Lu3Co2Si3 (#63) was studied in r2SCAN, where its incompressibility equals 116 GPa. Within r2SCAN+U, CuMn2O3 (#8) is found to have an incompressibility of 114 GPa. Al2IrO6 (#162) was studied in r2SCAN+rVV10, where its incompressibility equals 78 GPa. LiFeSi2O6 (C2) was studied in r2SCAN+U, where its incompressibility equals 49 GPa. MnFeN (P31m) was studied in LDA, where its incompressibility equals 146 GPa. Zr10MoBi5 (I422) was studied in r2SCAN, where its incompressibility equals 108 GPa. Within r2SCAN, antiperovskite Mn3PtN is found to have an incompressibility of 140 GPa. Li2Pd2H (#64) was studied in PBEsol, where its incompressibility equals 81 GPa. Within r2SCAN+rVV10, Sb4Te3 (#164) is found to have an incompressibility of 34 GPa. Within r2SCAN, Cu4Nb3WO12 (Cm) is found to have an incompressibility of 77 GPa. Hf2TaC2N (Immm) was studied in r2SCAN, where its incompressibility equals 286 GPa. When CuBr (F-43m) is measured, the bulk modulus is 36.6 GPa (powder, high-pressure neutron diffraction). γ-CuBr (F-43m) was studied in r2SCAN, where its incompressibility equals 50 GPa. Within r2SCAN+rVV10, ScZr2N3I2 (#160) is found to have an incompressibility of 64 GPa. Within r2SCAN, Mo2CrB2 (P4/mbm) is found to have an incompressibility of 282 GPa. Mn2CoGe (#44) was studied in r2SCAN, where its incompressibility equals 115 GPa. PbMg2O4 (#160) was studied in r2SCAN, where its incompressibility equals 136 GPa.